DFT results

crystal & space group & system & method & ionization energy [eV] & measured \\
\hline
scotlandite (lead(II) sulfite) & - & (010) slab, d_slab = 10.6 Å & PBE & 6.0 & - \\
rhombohedral BAlAsSb & R3m & (11-20) slab, d_slab = 5.8 Å & HSEsol & 4.5 & - \\
orthorhombic SrMgF4 (strontium magnesium tetrafluoride) & Cmc2_1 & (010) slab, d_slab = 7.4 Å & PBE & 8.1 & - \\
hexagonal WS2 (tungsten disulphide) & P6_3/mmc & ultrathin sheet, 4L & LDA & 5.3 & WS2 (R3m): ionisation energy = 5.74 eV (film, 1 layer) \\